Computed values

Crystal & Space group & System & Theory & Result & observed \\
\hline
SnTiHfC & P-6m2 & tin-119 Mössbauer spectra & r²SCAN & average isomer shift relative to CaSnO3 or SnO2 2.02 mm/s & - \\
Pd9Ni2Mn & P4/mmm & - & r²SCAN & magnetization 0.64 T; Fermi-level spin polarization -67 % & - \\
FeMg5Cl12 & C2/m & - & r2SCAN+U+rVV10 & Fe 3d orbital occupancy per atom 6.2; barycentre of the filled part of the Fe 3d band referenced to the valence band edge Ev -3.47 eV; Cl 3p orbital occupancy per atom 5.7; barycentre of the filled part of the Cl 3p band referenced to the valence band edge Ev -2.66 eV & - \\
InAg2Sr3 & P4/mmm & - & r²SCAN & worst-axis ρ0λ 32.1 ×10⁻¹⁶ Ω m² & - \\
ZnPd4Ti5 & Pmmm & - & r²SCAN & principal EFG component Vzz at the Zn site -4.67 ×10²¹ V/m²; electric field gradient asymmetry η at the zinc nucleus 0.31; size of the Zn NMR quadrupolar coupling CQ 13.8 MHz; highest nuclear quadrupole resonance frequency of zinc 4.06 MHz & - \\
Al4PdLaGe2 & R-3m & - & r²SCAN & La 5d orbital occupancy per atom 2.0; band center ε_5d − EF of occupied La states -2.70 eV; La 4f orbital occupancy per atom 0.2; band center ε_4f − EF of occupied La states -1.68 eV; Pd 4d orbital occupancy per atom 9.3; band center ε_4d − EF of occupied Pd states -4.61 eV & - \\
AlPdNb & Cmcm & - & r²SCAN & energy width ΔE of the hyperbolic window 0.00 eV; mean interband ε″ (800–2500 nm) 37 & - \\
SrReF6 & Fm-3m & - & r²SCAN & E_f -3.06 eV atom⁻¹ & - \\
Bi12SiO20 & I23 & - & r2SCAN shifted to the HSE06 gap + spin-orbit coupling & static refractive index n(0) 2.30; electronic contribution to the dielectric constant 5.29; n(589 nm) 2.40; Abbe number 17; absorption threshold for vertical transitions at α = 1 μm⁻¹ 3.58 eV; computed absorption onset relative to the band gap 0.17 eV & refractive index 2.54 (single crystal, at 633 nm), electronic permittivity 5.7 (long-wavelength limit of the refractive index squared) \\
C36H26Cl2N2O8 & P-1 & - & r2SCAN+rVV10 & E above hull 237 meV atom⁻¹; cohesive energy Ec 5.28 eV atom⁻¹; mass per unit volume 1.57 g/cm³ & - \\
FeLi4Si2O7 & Cc & - & r2SCAN+U & volume per atom 10.1 Å³ per atom & - \\
RuZr6N4 & Cmcm & - & r²SCAN & L* 79; colour parameter a* 0.00; CIELAB b* 11; C* 11 & - \\